Pt$_{2}$InSb (Pmn2$_{1}$, No. 31) by PBEsol → V/N 19.2 Å³ per atom
VN (P6$_{3}$/mmc, No. 194) by PBE → V/N 8.7 Å³ per atom; vs measured: VN (Fm-3m): volume 8.79 Å³/atom (diffraction)
Mg2Zn3O5 (R-3m) by rigid-ion Morse (force field) → V/N 9.2 Å³ per atom
Nb3ZrO8 (I-42m), -1.5% biaxial strain in the (110) plane by PBEsol → V/N 10.2 Å³ per atom
SnGeSiSe$_{6}$ (P2, No. 3) by PBEsol → V/N 35.3 Å³ per atom
ordered Sn$_{0.5}$Si$_{0.5}$O$_{2}$ (Cmmm, No. 65), (100) biaxial strain, ε = -3% by PBEsol → V/N 9.5 Å³ per atom
Mg2VF8 (I-42m) by PBE+U → V/N 10.7 Å³ per atom
YScInN$_{3}$ (I4mm, No. 107) by PBE → V/N 13.2 Å³ per atom
HfSnS$_{4}$ (C2/m, No. 12), [001] axis strained uniaxially by -2.4% by PBE+D3(BJ) → V/N 22.0 Å³ per atom
ordered Ge$_{0.8}$Si$_{0.2}$ (C2/m, No. 12) by LDA → V/N 21.3 Å³ per atom
Ta$_{2}$Pt$_{2}$S$_{5}$Se$_{3}$ (Pm, No. 6) by PBE+D3(BJ) → V/N 20.5 Å³ per atom
LuNbO4 (P2/c) by PET-OMAD-S (machine-learned potential) → V/N 12.1 Å³ per atom